Calculated properties

When tellurium (C2/m, #12) is calculated with SCAN (remark: doubtful: the k-mesh, or the interpolation on it, may be too coarse), the near-Fermi-level density of states (DOS, window half-width ≈ 0.2 eV) is 0.422 states/eV per atom and the average Fermi velocity is 7.562 10⁵ m/s. We ran DFT (PBE) on CrZrN2 (P4/mmm, #123) ((001) in-plane biaxial strain of +0.75%) and found that its near-Fermi-level density of states (DOS, window half-width ≈ 0.2 eV) is 0.384 states/eV per atom, its average Fermi velocity is 5.351 10⁵ m/s, its near-EF spin polarization is 29.13 %, its largest single-site spin moment (m_max) is 2.819 μB, its strain energy is 1.921 meV per atom and its average in-plane stress (σxx + σyy)/2 (tensile > 0) is 3.725 GPa. When titanium(I) fluoride (P42/mmc, #131) (at p = 10 GPa) is calculated with DFT (r2SCAN), the near-Fermi-level density of states (DOS, window half-width ≈ 0.2 eV) is 0.894 states/eV per atom and the average Fermi velocity is 2.899 10⁵ m/s. We ran DFT (PBEsol) on PtCoSi2 (Pmm2, #25) (remark: doubtful) and found that its near-Fermi-level density of states (DOS, window half-width ≈ 0.2 eV) is 0.509 states/eV per atom. We ran DFT (r2SCAN) on CuCo2 (P-3m1, #164) ((0001) in-plane biaxial strain of +2%) and found that its near-Fermi-level density of states (DOS, window half-width ≈ 0.2 eV) is 0.561 states/eV per atom, its average Fermi velocity is 4.763 10⁵ m/s, its near-EF spin polarization is -53.13 % and its largest single-site spin moment (m_max) is 1.815 μB. When NiVLi2S4 (C2/m, #12) is calculated with DFT (PBEsol), the near-Fermi-level density of states (DOS, window half-width ≈ 0.2 eV) is 0.558 states/eV per atom, the near-EF spin polarization is 31.00 % and the largest single-site spin moment (m_max) is 1.116 μB. We ran DFT (PBEsol) on NbW2Ta (P4mm) and found that its near-Fermi-level density of states (DOS, window half-width ≈ 0.2 eV) is 0.596 states/eV per atom, its average Fermi velocity is 7.230 10⁵ m/s, its G_Hill is 104.0 GPa, its E_VRH is 274.7 GPa, its C11 is 423.4 GPa and its C12 is 178.6 GPa. We ran DFT (PBEsol) on SmPd2Zn2 (I4/mmm) and found that its near-Fermi-level density of states (DOS, window half-width ≈ 0.2 eV) is 2.208 states/eV per atom, its near-EF spin polarization is 86.44 % and its largest single-site spin moment (m_max) is 5.640 μB. When Be3Cu (C2/m) (-1% biaxial strain in the (010) plane) is calculated with DFT-LDA, the near-Fermi-level density of states (DOS, window half-width ≈ 0.2 eV) is 0.150 states/eV per atom, the strain energy is 0.921 meV per atom and the average in-plane stress (σxx + σyy)/2 (tensile > 0) is -1.692 GPa. When ZrAlB4 (Pmmm) is calculated with DFT (r2SCAN), the near-Fermi-level density of states (DOS, window half-width ≈ 0.2 eV) is 0.146 states/eV per atom. When Ni2In3 (P-3m1) (-2% biaxial strain in the (0001) plane) is calculated with DFT (PBE), the near-Fermi-level density of states (DOS, window half-width ≈ 0.2 eV) is 0.332 states/eV per atom and the average in-plane stress (σxx + σyy)/2 (tensile > 0) is -4.112 GPa. When nickel monosilicide (Pmmn, #59) is calculated with DFT (PBEsol), the near-Fermi-level density of states (DOS, window half-width ≈ 0.2 eV) is 0.290 states/eV per atom and the average Fermi velocity is 5.588 10⁵ m/s. We ran AM05 on ZrSiS4 (R-3m, #166) and found that its near-Fermi-level density of states (DOS, window half-width ≈ 0.2 eV) is 0.485 states/eV per atom. We ran DFT (PBE) on SnTiCo (P63/mmc, #194) ((10-10) in-plane biaxial strain of +1%) and found that its near-Fermi-level density of states (DOS, window half-width ≈ 0.2 eV) is 0.922 states/eV per atom, its strain energy is 1.500 meV per atom and its average in-plane stress (σxx + σyy)/2 (tensile > 0) is 1.705 GPa. We ran DFT (PBE) on Ga3N2As (P3m1, #156) and found that its near-Fermi-level density of states (DOS, window half-width ≈ 0.2 eV) is 0.131 states/eV per atom. We ran DFT (PBEsol) on C15 Al2Sc and found that its near-Fermi-level density of states (DOS, window half-width ≈ 0.2 eV) is 0.606 states/eV per atom and its melting temperature Tm is 1648 K. In experiments on it, the melting point is 1693 K.